{"compound": "orthorhombic MgV2O5", "space_group": "No. 63", "method": "r2SCAN+U", "E_f [eV atom⁻¹]": -2.63}
{"compound": "triclinic chromium(II,III) oxide (Cr3O4)", "space_group": "No. 2", "method": "r2SCAN+U", "max. atomic moment [μB]": 2.99, "saturation magnetization [T]": 0.00, "energy of the lowest non-ferromagnetic order relative to the ferromagnetic state [meV per magnetic atom]": -76}
{"compound": "monoclinic Li5AuO4", "space_group": "No. 12", "method": "DFT (PBE)", "D_calc [g cm⁻³]": 4.69, "energy above the convex hull of competing phases [meV per atom]": -17, "atomization energy per atom [eV atom⁻¹]": 3.90}
{"compound": "tetragonal Rb3Zn6Ge2Sb4", "space_group": "No. 139", "method": "r2SCAN+rVV10", "V/N [Å3/atom]": 26.5}
{"compound": "CaMg2AlN3", "space_group": "P63/mmc", "method": "hybrid DFT (HSE06)", "theoretical minimum vertical gap between the valence and conduction bands [eV]": 2.34, "experiment": "band gap 3.54 eV (hexagonal layered, split Al site, powder, 300 K, diffuse reflection spectroscopy)"}
{"compound": "orthorhombic SrVTcB6", "space_group": "No. 44", "method": "DFT (r2SCAN)", "D_calc [g cm⁻³]": 5.48, "energy above the convex hull of competing phases [meV per atom]": 107, "atomization energy per atom [eV atom⁻¹]": 6.01, "density of states at the Fermi level [per eV per atom]": 0.32}
{"compound": "cubic potassium tantalate (KTaO3)", "space_group": "No. 221", "method": "DFT (PBE)", "modulus of rigidity (G) [GPa]": 122.7, "modulus of elasticity [GPa]": 302, "experiment": "shear modulus 124 GPa, Young's modulus 316 GPa"}
{"compound": "cubic NiMnAc2O6", "space_group": "No. 225", "system": "transition: Curie", "method": "r2SCAN+U fit to orders", "paramagnetic Curie temperature θ_p by total-energy mapping of magnetic orders [K]": 461, "magnon bandwidth W from a fit to the energies of magnetic configurations [meV]": 264, "magnon stiffness by total-energy mapping analysis [meV Å²]": 184}
{"compound": "tetragonal Han purple (BaCuSi2O6)", "space_group": "No. 123", "method": "r2SCAN+rVV10", "D_calc [g cm⁻³]": 4.18, "atomization energy per atom [eV atom⁻¹]": 6.02}
{"compound": "LiLuBr4", "space_group": "P2/c", "method": "r2SCAN+rVV10", "V/N [Å3/atom]": 27.8}
{"compound": "tetragonal Li3Cu2Ag4Ga3", "space_group": "No. 139", "method": "DFT (r2SCAN)", "V/N [Å3/atom]": 14.6}
{"compound": "trigonal Ge2As2Te5", "space_group": "No. 164", "method": "hybrid DFT (HSE06)", "theoretical minimum vertical gap between the valence and conduction bands [eV]": 0.59}
{"compound": "trigonal MgMn2As2", "space_group": "No. 164", "method": "DFT (r2SCAN)", "max. atomic moment [μB]": 4.00, "saturation magnetization [T]": 0.00, "energy of the lowest non-ferromagnetic order relative to the ferromagnetic state [meV per magnetic atom]": -346.1}
{"compound": "GeI2", "space_group": "P63mc", "method": "r2SCAN+rVV10", "V/N [Å3/atom]": 35.5, "experiment": "GeI2 (P-6m2): volume 32.94 Å³/atom (diffraction)"}
{"compound": "rhombohedral KNdTe2", "space_group": "No. 166", "method": "DFT (PBE)", "D_calc [g cm⁻³]": 4.77, "energy above the convex hull of competing phases [meV per atom]": -117}
{"compound": "CaC2-type barium peroxide", "method": "hybrid DFT (HSE06)", "V/N [Å3/atom]": 16.6, "experiment": "volume 16.33 Å³/atom (diffraction)"}